| compound | method | volume [Å³/atom] | expt. |
|---|---|---|---|
| tetragonal tungsten silicide | PET-MAD-S 1.6 (machine-learned potential) | 13 | volume 13.48 Å³/atom (diffraction) |